{"formula": "V2Mo2O11", "sg": "R-3m, #166", "xc": "r²SCAN+rVV10", "calculated band gap Eg [eV]": 0.95}
{"formula": "Ir2Al", "sg": "P2/m, #10", "xc": "r²SCAN", "density [g cm⁻³]": 16.42, "ΔE vs. competing phases [meV per atom]": 79, "E_coh per atom [eV atom⁻¹]": 6.56, "total DOS at the Fermi energy [per eV per atom]": 0.49}
{"formula": "PbHg6Al8Te20", "sg": "I-4", "xc": "r²SCAN", "calculated lowest direct bandgap [eV]": 0.57}
{"formula": "La2Hf2O7 (lanthanum hafnate)", "sg": "P21, #4", "case": "(001) surface plane", "xc": "r²SCAN", "surface energy [J m⁻²]": 0.79}
{"formula": "MnCr2O5", "sg": "Cmcm, #63", "xc": "r²SCAN+rVV10", "calculated band gap Eg [eV]": 0.23}
{"formula": "Rb2MgSnSe4", "sg": "I-42m, #121", "xc": "r²SCAN+rVV10", "G [GPa]": 15, "elastic modulus (E) [GPa]": 38}
{"formula": "ordered Hg0.25Cd0.75Te0.25Se0.75", "sg": "R3m, #160", "xc": "HSE", "calculated band gap Eg [eV]": 0.97}
{"formula": "Bi12RhTa2IO28", "sg": "P1", "xc": "HSE", "atomic volume [Å3/atom]": 14.9}
{"formula": "NdAg7Mn7InF48", "sg": "P1, #1", "xc": "r²SCAN+U", "remark": "4f moments left out; the magnetic order is undecided", "maximum atomic magnetic moment μ_max [Bohr magnetons]": 2.47, "saturation magnetization [T]": 0.19, "energy gain of the FM state over the most stable alternative spin configuration [meV per magnetic atom]": -12}
{"formula": "InAlO3", "sg": "R3c, #161", "case": "interstitial hydrogen atom", "xc": "a hydrogen-like model (on r²SCAN's band mass)", "remark": "a hydrogen-like estimate", "donor ionization energy [eV]": 0.03, "distance of the deepest charge transition level from the closer band edge [eV]": 0.03}
{"formula": "Cs2KYH6", "sg": "P4/mmm", "case": "(103) surface", "xc": "r²SCAN", "surface energy [J m⁻²]": 0.20}
{"formula": "WC-type hafnium monosulfide", "xc": "r²SCAN+rVV10", "magnetic moment [μB per atom]": 0.00}
{"formula": "K2LiGdH6", "sg": "Fm-3m, #225", "xc": "an estimate of Ce³⁺'s light (PBEsol ΔSCF and a learned potential's force constants)", "remark": "in a strongly distorted host", "Ce(III) luminescence Stokes shift (est.) [eV]": 0.52, "predicted full width at half maximum of each of the two Ce³⁺ emission sub-bands at room temperature [meV]": 392}
{"formula": "ordered Hf0.5Zr0.5NI0.5Br0.5", "sg": "Pm, #6", "case": "carbon substituting for nitrogen", "xc": "the study of a defect (r²SCAN+rVV10, along one configuration coordinate)", "acceptor-related photoluminescence bandwidth (room temperature) [eV]": 0.35, "Huang-Rhys factor of the defect": 5.4}
{"formula": "AcW4Mo2N9", "sg": "Amm2", "xc": "r²SCAN", "G [GPa]": 103, "elastic modulus (E) [GPa]": 267}
{"formula": "Sc16Hf15WN32", "sg": "R-3m, #166", "xc": "r²SCAN", "bulk modulus B0 [GPa]": 246}